DFT results

According to PBEsol, TiSiO4 (space group Cmmm) has a mean electron mass of 0.82 m_e.
At the r2SCAN level, trigonal YHfZr₂ (space group #156) shows a density of states within about 0.4 eV of the Fermi level of 1.002 states/eV per atom.
According to PBE, tetragonal Mn₆RuPdN₂ (space group #123) (+1.5% biaxial strain parallel to (001)) (remark: doubtful) has a strain normal to the (001) plane of -0.822 %.
In experiments on unstrained NaH (Fm-3m), the refractive index is 1.47 (at 589 nm, 298 K). According to AM05, NaH (space group Fm-3m) (+1% biaxial strain in the (001) plane, other dimensions held) has a mean electronic relative permittivity of 3.212, a long-wavelength refractive index (mean over directions) of 1.792 and a birefringence (extraordinary less ordinary index) of -0.006.
At the RPBE level, trigonal SrLa₂Sn₃O₉ (space group #164) (under 10 GPa) shows a computed band gap of 0.00 eV.
According to MACE-MPA-0 (machine-learned potential), LaYO3 (space group P-3m1) (+0.5% biaxial strain in the (10-10) plane) has a volume of 15.3 Å³/atom.
At the LDA level, tetragonal Cr₂OSe (space group #115) (spins antiparallel between neighbouring (110) planes) shows a net moment of 0.00 μB/atom.
According to PET-OMAD-S (machine-learned potential), InAlB2N4 (space group R3m) has a bulk modulus of 216 GPa.
Measurements on unstrained Bi2SeO5 (Aem2) find a volume of 15.91 Å³/atom (293 K, diffraction). At the PBE+D3(BJ) level, α-Bi₂SeO₅ (+1.5% axial strain in the [001] direction) shows a volume of 16.2 Å³/atom.
At the PBEsol level, HfZrO4 (space group P-4m2) (on the lattice of HfTiO4) (remark: without LO-TO splitting) shows a top optical phonon of 715 cm-1.
According to r2SCAN, monoclinic TaNb₅As₃P₃ (space group #8) (shear strain of +2.4% between the [010] and [001] directions) has a density of states within about 0.4 eV of the Fermi level of 0.242 states/eV per atom, an energy relative to the unstrained cell of 5.366 meV/atom and a shear stress of 4.291 GPa.
At the PBE+D3(BJ) level, CsCl-type LiPb shows a bulk modulus of 39 GPa.
At the revPBE+D3(BJ)-ATM level, rock-salt lanthanum antimonide (space group #225) (+1% biaxial strain parallel to (001)) (remark: doubtful) shows a density of states within about 0.2 eV of the Fermi level of 0.139 states/eV per atom.
According to r2SCAN, monoclinic ordered LiTa₀.₅Nb₀.₅O₃ (space group #5) (+1% biaxial strain parallel to (100)) has a computed band gap of 4.24 eV.
At the PBE level, hexagonal Fe₆CdSb₄ (space group #187) shows a lattice constant a of 7.321 Å and a lattice constant c of 4.236 Å.
At the PBE+D2 level, hexagonal AgCuN (space group #187) (remark: doubtful: it includes the strain energy of another functional's geometry) shows an energy of formation of 0.55 eV/atom.